Within EAM (force field), TaW2Mo3 (Pm) (remark: without LO-TO splitting) is found to have a top zone-centre optical mode of 266 1/cm. GeSi3 (P-4m2) (+1% biaxial strain in the (100) plane) was studied in GGA-PBE (remark: without LO-TO splitting), where its top zone-centre optical mode equals 473 1/cm. In experiments on Si0.75Ge0.25 (diamond-type random alloy, Fd-3m), the highest zone-centre phonon is 502 cm⁻¹ (film, 300 K, Raman scattering). Within GGA-PBEsol, elpasolite-type AgCs$_2$F$_6$In (remark: without LO-TO splitting) is found to have a top zone-centre optical mode of 472 1/cm. SnGe9 (Imm2) was studied in GFN1-xTB (tight binding) (remark: without LO-TO splitting), where its top zone-centre optical mode equals 238 1/cm. La$_2$O$_6$RuSc (#123) was studied in SevenNet-l3i5 (machine-learned potential) (remark: without LO-TO splitting), where its top zone-centre optical mode equals 758 1/cm. Within SevenNet-l3i5 (machine-learned potential), AlGa$_3$PSb$_3$ (#156) (remark: without LO-TO splitting) is found to have a top zone-centre optical mode of 310 1/cm. SnTi$_2$Zn (#47) was studied in PET-OMat-S (machine-learned potential) (remark: without LO-TO splitting), where its top zone-centre optical mode equals 243 1/cm. cubic BN (+2% (001) biaxial strain) was studied in GGA-PBE (remark: without LO-TO splitting), where its top zone-centre optical mode equals 999 1/cm. When unstrained BN (zinc blende (cubic), F-43m) is measured, the highest zone-centre phonon is 1056 cm⁻¹ (Raman scattering). TeZn ((001) biaxial strain, ε$_∥$ = +2.4%, ε$_⊥$ = 0) was studied in bond-order (force field) (remark: without LO-TO splitting), where its top zone-centre optical mode equals 229 1/cm. Experiment gives unstrained TeZn (F-43m) a highest zone-centre phonon of 176.8 cm⁻¹ (inelastic neutron scattering at room temperature). Al$_2$SSe (#186) was studied in PBE+D3(BJ) (remark: without LO-TO splitting), where its top zone-centre optical mode equals 479 1/cm. Within GGA-PBEsol, gamma-CuI (#216) (-1.5% (111) biaxial strain) (remark: without LO-TO splitting) is found to have a top zone-centre optical mode of 152 1/cm. Measurements on unstrained CuI (F-43m) find a highest zone-centre phonon of 126 cm⁻¹ (300 K, inelastic neutron scattering). Within PET-MAD-S 1.6+D3(BJ) (machine-learned potential), NbP (#109) (-4.5% (100) biaxial strain) (remark: without LO-TO splitting) is found to have a top zone-centre optical mode of 417 1/cm. When unstrained NbP (I41md) is measured, the highest zone-centre phonon is 391 cm⁻¹ (single crystal, Raman at room temperature). Within GGA-PBEsol, cubic Sn$_3$Y (-3.6% strain along [111], no Poisson relaxation) (remark: without LO-TO splitting) is found to have a top zone-centre optical mode of 173 1/cm. Within r²SCAN, NbRuSb (F-43m) (on the lattice of NbCoSb) (remark: without LO-TO splitting) is found to have a top zone-centre optical mode of 283 1/cm. Within rev-vdW-DF2, rock-salt YAs (Fm-3m) (on the lattice of YP) (remark: without LO-TO splitting) is found to have a top zone-centre optical mode of 216 1/cm. Within Tersoff (force field), zinc-blende GeSi (#216) (+1% (001) biaxial strain) (remark: without LO-TO splitting) is found to have a top zone-centre optical mode of 445 1/cm. As measured, Si0.5Ge0.5 (diamond-type random alloy, Fd-3m) has a highest zone-centre phonon of 490 cm⁻¹ (film, 300 K, Raman scattering).